Calculations on ordered LuTa0.5Nb0.5O4 (C2) with DFT-r2SCAN yield an average electron effective mass of 3.26 m_0. Calculations on Na3LiS4 (P-6m2) (-2% uniaxial strain along [0001]) with DFT-r2SCAN yield a calculated bandgap energy of 1.59 eV. With DFT-PBE, we obtain for MnO (R-3m) a calculated bandgap energy of 0.85 eV. In experiments on MnO (manganosite, Fm-3m), the band gap is 3.6 eV. Calculations on CoRhFe2 (Cmcm) ((001) in-plane biaxial strain of +3%) with DFT-PBE yield a longest Rh–X distance (X = first-shell neighbor) of 3.020 angstrom and an out-of-plane strain normal to (001) of -2.462 %. Calculations on Ti2ZrBa3O9 (Cmmm) with DFT-PBE yield a longest O–X distance (X = first-shell neighbor) of 2.122 angstrom. Calculations on ordered KTa0.5Nb0.5O3 (C2) with DFT-PBEsol yield a formation energy per atom of -2.60 eV per atom. With rev-vdW-DF2, we obtain for alpha-tin monosulfide (Pnma) ((100) in-plane biaxial strain of +1.5%) a strain energy of 2.678 meV atom⁻¹ and a ⟨σ∥⟩ (tension positive) of 1.181 GPa. With DFT-PBEsol, we obtain for δ-Ni3Nb ((001) in-plane biaxial strain of +0.75%) an a-axis lattice constant of 4.225 angstrom, a cell parameter along the b axis of 5.081 angstrom, a unit cell dimension c of 4.463 angstrom, a mass density of 9.323 g/cc, an average nearest-neighbor distance of 2.497 angstrom and a shortest Ni–neighbor distance in the first coordination shell of 2.484 angstrom. In the lab, Ni3Nb (Pmmn) shows a = 4.26, b = 5.116, c = 4.565 Å (diffraction, on the paper's own axes). With DFT-PBE, we obtain for YCa (Pm-3m) (-1% strain applied along the [110] axis) (remark: without LO-TO splitting) a top zone-centre optical mode of 175 cm^-1. With PET-MAD-S 1.6 (machine-learned potential), we obtain for ordered TaSe0.5S0.5 (P-6m2) a volume per atom of 16.2 Å³/atom. With MACE-MPA-0 (machine-learned potential), we obtain for MgZnO2 (R-3m) (+1% uniaxial strain along [11-20]) a volume per atom of 10.0 Å³/atom. Calculations on a two-dimensional structure of TiPbCl3I3 (+0.8% in-plane biaxial strain) with PW91 (remark: doubtful) yield a CBM depth below vacuum of 4.80 eV.